Computed values

CsICl6 (R-3), -4.5% biaxial strain in the (0001) plane by DFT (PBEsol) => atomic volume 27.9 Å³/atom
scandium tin phosphide (Sc3SnP2) (P6_3/mmc) by DFT (r2SCAN) => elastic constant C33 158.9 GPa, elastic constant C44 67.11 GPa, VRH Poisson's ratio 0.230, longitudinal sound speed in the polycrystalline material 6.215 km s⁻¹, S-wave velocity of the polycrystalline material 3.680 km s⁻¹, Debye temperature from elastic constants 441.2 K
Mg4STe3 (P3m1) by DFT (PBEsol) => elastic constant C33 60.33 GPa, elastic constant C44 10.20 GPa, VRH Poisson's ratio 0.363, longitudinal sound speed in the polycrystalline material 3.966 km s⁻¹, S-wave velocity of the polycrystalline material 1.840 km s⁻¹, Debye temperature from elastic constants 197.7 K
NbTe4 (niobium tetratelluride) (P4/mcc) by DFT (PBEsol) => atomic volume 28.3 Å³/atom; vs experimental value: volume = 27.67 Å³/atom (diffraction)
BAl2N2As (P3m1) by HSE12s => electron band mass 0.28 m0
Hf6PtAl2 (P-62m), -0.8% uniaxial strain along [1-100] by SevenNet-l3i5 (machine-learned potential) => total energy per atom referenced to zero strain 0.339 meV atom⁻¹, applied uniaxial stress (σ > 0 for tension) -0.674 GPa
N (nitrogen) (C2/c) by r2SCAN+D3(BJ) => electron band mass 1.95 m0
Ti-W compound TiW2 (P6_3/mmc) by vdW-DF-C09 => DOS within ~0.4 eV of E_F 0.601 states/eV per atom